DFT results

VAsO$_{5}$ [Pmn2$_{1}$] by PBE+D3(BJ) → lattice constant a 3.596 Å, lattice constant b 4.673 Å, lattice constant c 10.95 Å, density 3.717 g/cm³, mean distance to the nearest neighbour 1.715 Å, shortest distance from O to its first shell of neighbours 1.584 Å
ordered Ge$_{1.5}$Si$_{1.5}$N$_{4}$ [R3], -1.5% isotropic strain within the (0001) plane by DFT-PBE (remark: doubtful) → hole mass (harmonic mean over directions) 1.301 m_e
HgMn$_{3}$Te$_{4}$ [P$\bar{3}$m1] by DFT-PBEsol → formation energy -0.04 eV/atom
Cd$_{4}$S$_{2}$SeTe [Cm] by DFT-PBEsol → electron effective mass 0.07 m_e
Ag2HgI4 [I-4], +2.4% biaxial strain in the (001) plane, other dimensions held by GLLB-SC → calculated smallest direct gap 2.237 eV [measured: Ag2HgI4 (I-4): band gap = 2.45 eV (nanostructure, diffuse reflectance)]
LaPrZn$_{6}$Si$_{4}$ [P6/mmm], -1.2% isotropic strain within the (0001) plane by PET-OMat-S (machine-learned potential) → energy relative to the unstrained cell 2.105 meV/atom, mean in-plane stress, positive in tension -1.506 GPa
In$_{2}$O [Pn$\bar{3}$m], at p = 2 GPa by DFT (r2SCAN) → density of states within about 0.2 eV of the Fermi level 0.395 states/eV per atom
CuHfN$_{2}$ [P3m1], -4.5% [0001] uniaxial strain by DFT-PBE → lattice constant a 3.290 Å, lattice constant c 4.967 Å, density 9.635 g/cm³, mean distance to the nearest neighbour 1.995 Å, shortest distance from Cu to its first shell of neighbours 1.891 Å, longest distance from Cu to its first shell of neighbours 2.083 Å
BaPbZr$_{2}$O$_{6}$ [Pmm2] by DFT-PBE → lattice constant a 4.205 Å, lattice constant b 8.402 Å, lattice constant c 4.248 Å, density 6.893 g/cm³, mean distance to the nearest neighbour 2.193 Å, shortest distance from Ba to its first shell of neighbours 2.890 Å
rock-salt ZrN [Fm-3m], +2.4% biaxial strain in the (001) plane, other dimensions held by WC → density of states within about 0.2 eV of the Fermi level 0.355 states/eV per atom, mean Fermi velocity 9.607 10⁵ m/s
WGe$_{2}$ [I4/mmm], at p = 1.5 GPa by DFT-PBE → density of states within about 0.2 eV of the Fermi level 0.307 states/eV per atom, mean Fermi velocity 4.667 10⁵ m/s
rock-salt InSe [Fm-3m] by SCAN → elastic constant C44 22.07 GPa
zinc-blende AlAs [F-43m] by PBE+D3(BJ) → static dielectric constant 11.3 [measured: static permittivity = 10 (zincblende, low frequency)]
HfZrTi$_{2}$Si$_{8}$ [Amm2] by DFT-PBEsol → bulk modulus 139 GPa
K2NiF4-type Sr$_{2}$HfO$_{4}$, +2% [100] uniaxial strain by DFT-PBE → energy relative to the unstrained cell 4.020 meV/atom, uniaxial stress, positive in tension 4.204 GPa
ordered In$_{0.5}$Ga$_{0.5}$Sb [Cm], Cm ordered phase, 54% dissimilar pairs by PET-MAD-S 1.6+D3(BJ) (machine-learned potential) → bulk modulus 46 GPa
Mg$_{2}$Bi [P$\bar{6}$m2] by DFT (LDA) → formation energy -0.03 eV/atom
cubic GeTe [Fm-3m] by DFT-PBE → bulk modulus 48 GPa [measured: GeTe (R3m): bulk modulus = 49.9 GPa]
In$_{3}$AuP$_{4}$ [Pmmm] by GFN1-xTB (tight binding) (remark: doubtful: it relaxed to a cell whose proportions differ from the given one's by over 8%) → lowest optical phonon at the zone centre (negative if imaginary) -175.6 cm⁻¹
Sn$_{3}$N$_{4}$ [I$\bar{4}$3d] by DFT-PBEsol → formation energy 0.23 eV/atom
Cs2FeGaS4 [C2], +1.5% biaxial strain in the (001) plane by DFT (LDA) (remark: doubtful) → hole mass (harmonic mean over directions) 2.686 m_e
Si$_{2}$GeN$_{4}$ [P2$_{1}$/m], +2% [100] uniaxial strain by DFT (LDA) → lattice constant a 7.855 Å, lattice constant b 2.944 Å, lattice constant c 7.721 Å, density 3.986 g/cm³, mean distance to the nearest neighbour 1.743 Å, shortest distance from Ge to its first shell of neighbours 1.805 Å
K$_{3}$NaW$_{2}$O$_{6}$ [P$\bar{3}$] by SevenNet-0 (machine-learned potential) → lowest optical phonon at the zone centre (negative if imaginary) 28.06 cm⁻¹
B1 ScS by r2SCAN+rVV10 → formation energy -2.19 eV/atom [measured: formation enthalpy = -413 kJ/mol, or -2.14 eV/atom (powder, 298 K, mass-loss Knudsen effusion)]
AuCuHgI4 [P222] by DFT-PBE → formation energy -0.30 eV/atom
SbB7N8 [Cmm2] by SevenNet-0 (machine-learned potential) (remark: doubtful: it includes the strain energy of another functional's geometry) → formation energy -0.67 eV/atom
ceria (CeO$_{2}$), -1% isotropic strain within the (001) plane by DFT-PBEsol (remark: doubtful: the differences between the cells may be largely numerical noise or rounding) → static dielectric constant 27.9 [measured: unstrained CeO2 (Fm-3m): static permittivity = 26 (bulk)]
MnS [P6$_{3}$/mmc], at p = 9 GPa by WC → magnetic moment 0.00 μB/atom
LaZn$_{2}$AlAs [P4/nmm] by PET-OMat-S (machine-learned potential) → bulk modulus 67 GPa
ordered In$_{0.5}$Al$_{0.5}$N [P3m1] by DFT-PBEsol → calculated band gap 0.69 eV [measured: In0.5Al0.5N (alloy, wurtzite, P63mc): optical gap = 2.56 eV (film, sputtered on sapphire, degenerate n-type 10^20-10^21 cm-3, Burstein-Moss shifted)]
ordered Hf$_{0.25}$Zr$_{0.75}$Se$_{2}$ [P$\bar{3}$m1], -0.8% isotropic strain within the (0001) plane by PBE+D3(BJ) → strain normal to the (0001) plane 0.304 %
Ir$_{3}$Pt [Pm$\bar{3}$m] by DFT-PBE → volume 14.8 Å³/atom